PBEsol+DMFT predicts that a Nb-on-Sn substitution (Nb_Sn) (site 2 of 3) in ordered Sn0.75Ge0.25S0.75Se1.25 [P3m1] (1 out of 12) has a largest screened d-shell local moment in the paramagnetic phase of 0.239 Bohr magnetons and a maximum instantaneous local moment of a d shell of 1.657 Bohr magnetons.

PBEsol predicts that ordered Mg0.25Cd0.75Se0.5Te0.5 [Cm] has an E_form of -0.61 eV atom⁻¹.

PBEsol predicts that a (1 1 0) slab of Sn4Ni2Co [C2/m] (11.3 Å thick film) has a density of states within about 0.2 eV of the Fermi energy of 0.667 states/eV per atom.

HISS gives a (0 1 0) slab of Y5LaAs6 [C2/m] (6.2 Å thick film) a density of states within about 0.2 eV of the Fermi energy of 0.242 states/eV per atom.

rVV10 predicts that Sn5Mg3O8 [P4mm] has a hole conductivity effective mass (directional harmonic mean) of 1.529 m_0.

r2SCAN gives the (100) surface of MnPt7Ge2 [I4/mmm] (7.9 Å film) a surface formation energy of 1.72 J/m^2.

HLE17 gives a neutral native P interstitial (P_i) in Ir5Y2P2 [P4/mmm] (36-atom supercell) a density of states within about 0.4 eV of the Fermi energy of 0.377 states/eV per atom.

r2SCAN gives Zr2Rh3Ni3 [Pmmm] a density of states within about 0.4 eV of the Fermi energy of 0.644 states/eV per atom, a spin polarisation of the electronic states near the Fermi level of -28.26 % and a maximum local spin moment of 0.476 Bohr magnetons.

r2SCAN gives neutral interstitial N (N_i) in Y3O [P6_322] (yttrium-rich, 24 atoms/cell) an E_f of -3.45 eV.

HSE06 gives a neutral As vacancy (next to 2 Al and 2 Ga) in Ga3AlAs2Sb2 [C2] (48-atom cell) (remark: doubtful) a theoretical widest gap in the density of states around EF of 0.302 eV and a theoretical energy separation between the highest filled and lowest empty states of 0.000 eV.

HSEsol gives the (100) surface of Fr2RbNbTe4 [I-42m] (9.2 Å film) (remark: doubtful: the cells may differ in a second way, such as a distortion that only some of them made, so their differences needn't come from the stated change) a theoretical minimum direct band gap of 1.925 eV.

PBEsol predicts that neutral antisite Ti on the Cr sublattice (Ti_Cr) in CrTi3N4 [R-3m] (32-atom cell, chemical potentials of the pure elements) has an E_f of -2.64 eV.

PBE0 gives ordered BaSe0.4S0.4Te0.2 [Cm] a theoretical bandgap of 3.40 eV.

HSE06 predicts that an As-on-Cu substitution (As_Cu) in chalcopyrite AlCuSe2 [I-42d] (dopant: As, 25%) has a unit-cell parameter a of 5.778 Å, a c of 10.96 Å, an average bond length at the dopant site (4 nearest neighbors) of 2.646 Å and a per-atom volume change ΔV/V0 of 3.933 %.

PBEsol predicts that a (1 1 0) slab of GaCoRuZr [F-43m] (6.5 Å thick film) has a surface formation energy of 2.19 J/m^2.

HSE06 gives a Cd-on-Sc substitution (Cd_Sc) in ordered Sc0.25In0.5Ga0.25N [Cm] (1 out of 4) a theoretical widest gap in the density of states around EF of 1.897 eV and a theoretical energy separation between the highest filled and lowest empty states of 0.000 eV.

AM05 predicts that a (1 0 1) slab of W2B [I4/mcm] (3.6 Å thick film) has a theoretical bandgap of 0.00 eV. In the lab, bulk W2B (I4/mcm) shows a band gap of 0 eV (a metal, no gap).

HSE06 predicts that a (1 0 0) slab of SnNi2LaP [P4/nmm] (10.6 Å thick film) (remark: doubtful: it includes the strain energy of another functional's geometry) has a surface formation energy of 1.11 J/m^2.

HSE06 gives a (11-20) slab of In2TaTi3C2 [P3m1] (4.7 Å thick film) a density of states within about 0.2 eV of the Fermi energy of 0.428 states/eV per atom.

HSE06 predicts that a (11-20) slab of BeSrAsH [P3m1] (9.9 Å thick film) has an ionization potential (IP) of 4.44 eV.

LDA gives neutral interstitial H (H_i) in AlNi4Ca2Si3 [P-4m2] (30-atom cell, chemical potentials of the pure elements) (remark: doubtful: it includes the strain energy of another functional's geometry) an E_f of -0.52 eV.

OFR2 gives a neutral Pt vacancy defect (Vac_Pt) (next to 5 Ni and 7 Pt) in Ni5Pt7 [P2/m] (platinum-rich, 24 atoms/cell) (remark: doubtful: it includes the strain energy of another functional's geometry) an E_f of 1.48 eV.

HSE12s gives a (3 1 1) slab of Bi3Ba [Pm-3m] (4.6 Å thick film) (remark: doubtful: it includes the strain energy of another functional's geometry) a surface formation energy of 0.34 J/m^2.

r2SCAN gives a Pt-on-Co substitution (Pt_Co) in AuCo4Zr [F-43m] (1 out of 16) a density of states within about 0.4 eV of the Fermi energy of 0.848 states/eV per atom, a spin polarisation of the electronic states near the Fermi level of -49.35 %, a net spin magnetic moment per cell of 22.91 Bohr magnetons and a maximum local spin moment of 1.813 Bohr magnetons.

MACE-MPA-0 (machine-learned potential) predicts that CdZnS2 [Pmc21] has a volume of 23.0 Å^3/atom.

HSE12s predicts that a (11-20) slab of AlAuTi [P6_3/mmc] (8.8 Å thick film) has a WF of 4.71 eV.

r2SCAN+D4 predicts that a neutral N vacancy defect (Vac_N) (site 2 of 3) in Al2InN3 [Cc] (36-atom cell, chemical potentials of the pure elements) has an E_f of 4.74 eV.

GW (G0W0 from r2SCAN) gives ordered PbS0.5Se0.375Te0.125 [P-1] a theoretical widest gap in the density of states around EF of 0.782 eV and a theoretical energy separation between the highest filled and lowest empty states of 0.782 eV.

r2SCAN predicts that Ti5V3C2N2 [Cm] has a volume of 11.9 Å^3/atom.

BLYP gives Cu substituting for Ni in ZrNi2Si2 [I4/mmm] (1 in 10) (remark: doubtful: it includes the strain energy of another functional's geometry) an energy of substitution of 0.78 eV.

HSE12s gives Nb substituting for Ti (site 2 of 2) in Ti2AlN [R3m] (1 in 14) a density of states within about 0.4 eV of the Fermi energy of 0.325 states/eV per atom.

HSE06 predicts that monoclinic WO3 [P21/c] has a theoretical widest gap in the density of states around EF of 2.920 eV and a theoretical energy separation between the highest filled and lowest empty states of 2.920 eV. In the lab, it shows a band gap of 2.6 eV.